DFT results

1. BaMgS2 (I-42d, no. 122): HSEsol magnetic moment per atom 0.00 μ_B/atom
2. double perovskite NaBa2OsO6: r2SCAN maximum atomic magnetic moment μ_max 0.44 Bohr magnetons, saturation magnetisation μ_0M_s 0.08 T, absolute value of the spin polarization at EF 97 %, magnetic energy difference ΔE = E_other − EFM (lowest-energy other order) 12 meV per magnetic atom [observed: saturation moment per atom = 0.02 μB (magnetization)]
3. AuCdSn3 (R-3m, no. 166): PBEsol E_f -0.05 eV per atom
4. K2NpF8 (I4/mmm, no. 139): r2SCAN average volume per atom 19.3 Å^3/atom
5. Ta3B4C (P63/mmc): r2SCAN calculated VBM–CBM gap 0.00 eV
6. cubic tin telluride: PBE D_calc 6.21 g cm⁻³, energy above the convex hull of competing phases -137 meV/atom, atomization energy per atom 3.08 eV per atom [observed: density = 6.48 g/cm³, cohesive energy = 568 kJ/mol (heats of formation)]
7. gallium selenide (Fm-3m, no. 225): PBE magnetic moment per atom 0.00 μ_B/atom
8. AsOBr3 (Pnma): r2SCAN+D4 magnetic moment per atom 0.00 μ_B/atom
9. CaVHO2 (I4/mcm, no. 140): r2SCAN fit to orders, Monte Carlo Néel temperature from energy mapping 499 K
10. Zr2V3Ir (P63/mmc, no. 194): r2SCAN magnetic moment per atom 0.00 μ_B/atom
11. PbLuCuSe3 (Cmcm, no. 63): r2SCAN+rVV10 D_calc 8.18 g cm⁻³, energy above the convex hull of competing phases -12 meV/atom, atomization energy per atom 4.47 eV per atom [observed: PbLuCuSe3 (orthorhombic): density = 8.09 g/cm³ (calculated from X-ray cell)]
12. I-copper tungsten sulfide: HSEsol average volume per atom 21.9 Å^3/atom
13. bismuth dioxide (I41/a, no. 88): r2SCAN+D4 D_calc 9.47 g cm⁻³, energy above the convex hull of competing phases 67 meV/atom
14. Ca3Ni9Zn4In2 (Amm2): r2SCAN average volume per atom 15.6 Å^3/atom
15. Rb2WNCl5 (I4/mmm, no. 139): r2SCAN+rVV10 magnetic moment per atom 0.00 μ_B/atom
16. Hf2Ta3Ge3C (P63/mcm): r2SCAN calculated VBM–CBM gap 0.00 eV
17. LiCa2AuP2 (P-6m2, no. 187): r2SCAN+rVV10 magnetic moment per atom 0.00 μ_B/atom
18. TiSCl (Pmmn, no. 59): r2SCAN+rVV10 maximum atomic magnetic moment μ_max 0.52 Bohr magnetons, saturation magnetisation μ_0M_s 0.00 T, absolute value of the spin polarization at EF 0.0 %, magnetic energy difference ΔE = E_other − EFM (lowest-energy other order) -13 meV per magnetic atom
19. SrAlSiN3 (Cc, no. 9): an optimally tuned hybrid with spin-orbit coupling calculated VBM–CBM gap 5.18 eV
20. Cs2MnVO4 (I-4, no. 82): r2SCAN+rVV10 D_calc 4.92 g cm⁻³, energy above the convex hull of competing phases 77 meV/atom, atomization energy per atom 4.89 eV per atom
21. CaMnTc2O6 (R3, no. 146): HSE06 calculated direct band gap 2.72 eV, D_calc 5.66 g cm⁻³
22. cobalt orthogermanate (Fd-3m, no. 227): r2SCAN+U (remark: the magnetic order is undecided) maximum atomic magnetic moment μ_max 2.62 Bohr magnetons [observed: ordered moment = 3 μB (for Co, roughly)]
23. BaAg2C4 (P4/mmm, no. 123): r2SCAN+rVV10 magnetic moment per atom 0.00 μ_B/atom
24. K3(CO3)F (R-3c, no. 167): DD-r2SCANH offset of the lowest direct gap above the band gap computed with DD-r²SCANH 0.00 eV
25. InSn2I4Cl (Fmm2, no. 42): HSE06 calculated VBM–CBM gap 1.91 eV
26. LaTcN3 (C2/c): r2SCAN average volume per atom 16.1 Å^3/atom
27. MgZrNi (P4/mbm): r2SCAN average volume per atom 17.5 Å^3/atom
28. PaCl4F (P-1, no. 2): r2SCAN+rVV10 average volume per atom 27.0 Å^3/atom
29. Cs3V2O5F4 (P1, no. 1): HSE06 calculated direct band gap 3.94 eV
30. KFeSe2 (C2/c, no. 15): r2SCAN magnetic moment per atom 0.00 μ_B/atom
31. KInSn2S6 (C2/m, no. 12): r2SCAN magnetic moment per atom 0.00 μ_B/atom
32. Rb2KYBr6 (P42/m, no. 84): r2SCAN+rVV10 average volume per atom 33.8 Å^3/atom